Simulation summary

We ran DFT-PBEsol on Zn6S2Se3Te [P3m1] (remark: without LO-TO splitting) and found that its highest zone-center phonon frequency is 324 cm-1. We ran PET-OMat-S (machine-learned potential) on LaZn2 [P6/mmm, No. 191] (+1.5% shear, axes [1-100] and [0001]) (remark: without LO-TO splitting) and found that its highest zone-center phonon frequency is 160 cm-1. When La4HfZr2O12 [R-3] (+2% uniaxial strain along [11-20]) is calculated with DFT-PBEsol, the hole mass (harmonic mean over directions) is 1.078 m_e, the energy relative to the unstrained cell is 3.665 meV/atom and the uniaxial stress, positive in tension is 4.528 GPa. When MnFe6Ni [P4/mmm, No. 123] is calculated with MACE-MPA-0 (machine-learned potential), the bulk modulus is 160 GPa. We ran DFT-PBEsol on tetragonal lead titanium oxide [P4mm, No. 99] ((110) plane strained biaxially by +0.8%) and found that its volume is 13 Å³/atom. As measured, unstrained PbTiO3 (P4mm) has a volume of 12.67 Å³/atom (158 K, diffraction). We ran DFT-PBE on 27R-silicon carbide [R3m, No. 160] and found that its computed smallest direct gap is 3.177 eV. In the lab, SiC (cubic, F-43m) shows a smallest direct gap of 6.0 eV (300 K). When Fe6CoPdNi2 [P4mm, No. 99] is calculated with rSCAN, the computed band gap is 0.0 eV. We ran r2SCAN+rVV10 on NbTiS4 [P-3m1, No. 164] (remark: doubtful: it includes the strain energy of another functional's geometry) and found that its formation energy is -1.4 eV/atom. We ran DFT-PBE on NaFeSn2O6 [C2/c, No. 15] (ferromagnetic (001) planes stacked antiferromagnetically) (remark: doubtful: it includes the strain energy of another functional's geometry) and found that its energy relative to the ferromagnetic start is -61.18 meV per Fe atom. We ran DFT-r2SCAN on NiFe [C2/m, No. 12] and found that its density of states within about 0.2 eV of the Fermi level is 0.724 states/eV per atom, its mean Fermi velocity is 3.690 10⁵ m/s, its spin polarisation near the Fermi level is -61.68 % and its largest spin moment on one atom is 2.934 μB. Experimentally, NiFe (alloy, Fm-3m) has an ordered moment of 2.6 μB (for Fe, neutron diffuse scattering). When TiNb3 [P2/m, No. 10] is calculated with DFT-PBEsol, the volume is 17 Å³/atom. We ran PET-OMAD-S+D3(BJ) (machine-learned potential) on α-sodium disulfide ((0001) plane strained biaxially by +1.6%) and found that its energy relative to the unstrained cell is 2.417 meV/atom and its mean in-plane stress, positive in tension is 1.109 GPa.